crystal & space group & case & measured & functional & remark & result \\
\hline
MgPtAs & F-43m & - & - & r2SCAN+SOC & doubtful: it includes the strain energy of another functional's geometry & E_f -0.7 eV per atom \\
Ni2Si & - & (100) film, about 8 Å thick, with Pd for the outermost Ni & - & HISS & - & average DOS within approximately ±0.2 eV of the Fermi level 0.210 states/eV per atom \\
Lu4ZrTi3O14 & R-3m & - & - & GGA-PBEsol & - & median energy of optical transitions 7.255 eV \\
Rb2HfClBr5 & I4mm & neutral Br-on-Cl antisite, 36-atom cell & - & HSE06 & - & calculated widest DOS gap near the Fermi level EF 4.353 eV; calculated energy gap between occupied and unoccupied states 4.353 eV \\
PdAu4In & - & film with its surfaces parallel to the (100) planes, thickness t ≈ 9 Å (ordered-cell indices), Ni substitution at the outermost Au sites & - & GGA-PBEsol & - & spin polarisation of the electronic states near the Fermi level -8.06 %; largest on-site spin moment 0.058 μ_B \\
Mg3PtGa3Ge2 & P-62m & As substituting for Ge, 8.33% As & - & GGA-PBEsol & doubtful & average DOS within approximately ±0.4 eV of the Fermi level 0.228 states/eV per atom \\
Cs2Li2TiO4 & P-1 & O-site As (site 2 of 4), 1 in every 16 substituted & - & r2SCAN+rVV10 & doubtful: it includes the strain energy of another functional's geometry & substitution energy E_sub 5.5 eV \\
Pd2AgSn & P4/mmm & Pd-site Zn, 1 in every 16 substituted & - & LDA & doubtful: it includes the strain energy of another functional's geometry & substitution energy E_sub 0.7 eV \\
orthorhombic MgGeN2 & Pna21 & - & MgGeN2 (Pna21): band gap 4.28 eV (film, optical transmittance) & evGW0@PBEsol & - & calculated widest DOS gap near the Fermi level EF 4.399 eV; calculated energy gap between occupied and unoccupied states 4.399 eV \\
Zr2GaN & P63/mmc & Zr-site Hf, 1 in every 16 substituted & - & r²SCAN & - & a 3.260 Å; length of lattice vector c 13.96 Å; mean dopant-site bond length (CN = 3) 2.220 Å; per-atom volume change ΔV/V0 -0.311 % \\
Cu2FeSiSe4 & Fmm2 & neutral Cu-on-Fe antisite, 32-atom cell & - & vdW-DF2 & doubtful: the moment doesn't fit the electron count, so bands are partly filled on this k-mesh & calculated energy gap between occupied and unoccupied states 0.000 eV \\
Al2AsSb & R-3m & neutral vacancy on the Al sublattice, 28-atom supercell & - & HSE06 & - & average DOS within approximately ±0.4 eV of the Fermi level 0.266 states/eV per atom \\